Simulation summary

Experimentally, CuFe2S3 (Pnma) has an ordered moment of 3.2 μB (orthorhombic cubanite, single crystal, for Fe, neutron diffraction). cubanite (CuFe₂S₃) (space group Pnma) was studied in HSE06+D3 (remark: D3 may have made this false), where its spin magnetic moment μ_S on the iron atom equals 3.50 Bohr magnetons. Measurements on MnPSe3 (R-3) find a band gap of 2.5 eV. MnPSe3 (space group R-3) (on the r2SCAN+rVV10 structure) was studied in DFT-HSE06, where its theoretical band gap equals 2.4 eV. Within revPBE, A15 Nb₃Ir is found to have a net magnetic moment μ of 0.0 μB/atom. full-Heusler Ru₂TiGe was studied in DFT-PBEsol, where its formation energy per atom equals -0.7 eV atom⁻¹. cerium tetraboride (CeB₄) (space group P4/mbm) was studied in revPBE, where its formation energy per atom equals -0.6 eV atom⁻¹. Within optB86b-vdW, D-type erbium(III) sulfide is found to have a formation energy per atom of -2.2 eV atom⁻¹. As measured, CuInTe2 (I-42d) has a longitudinal speed of sound of 3.52 km/s (at room temperature, by ultrasonic pulse-echo, on a polycrystal), a transverse speed of sound of 1.85 km/s (at room temperature, by ultrasonic pulse-echo, on a polycrystal) and a Debye temperature of 195 K (calorimetric, specific heat). Within optB88-vdW, CuInTe2 (space group I-42d) is found to have a compressional wave velocity v_p of 3.44 km s⁻¹, a shear sound velocity of 1.78 km s⁻¹ and a characteristic Debye temperature Θ of 186 K. In experiments on Ag5IO6 (R-3c), the band gap is 1.4 eV (optical). Within HSE06 with spin-orbit coupling, silver orthoperiodate (Ag₅IO₆) (space group R3̄c) (structure relaxed at the r²SCAN level) is found to have a theoretical minimum direct band gap of 1.17 eV. lithium trivanadate (LiV₃O₈) (space group P2₁/m) was studied in HSEsol, where its formation energy per atom equals -2.4 eV atom⁻¹. Experimentally, Ti (P63/mmc) has a longitudinal speed of sound of 5.99 km/s (298 K), a transverse speed of sound of 3.125 km/s (polycrystal, 295 K) and a Debye temperature of 420 K (low-temperature value). Within optB86b-vdW, hcp titanium is found to have a compressional wave velocity v_p of 6.19 km s⁻¹, a shear sound velocity of 3.17 km s⁻¹ and a characteristic Debye temperature Θ of 411 K. Experiment gives GdC2 (I4/mmm) a formation enthalpy of -25 kcal/mol (298 K). Within rev-vdW-DF2, tetragonal gadolinium dicarbide is found to have a formation energy per atom of -0.3 eV atom⁻¹. In the lab, ScNi (Pm-3m) shows a formation enthalpy of -89.3 kJ/mol (give or take 0.024, by direct synthesis calorimetry). Within DFT-PBE, ScNi (space group Pm3̄m) is found to have a formation energy per atom of -0.5 eV atom⁻¹.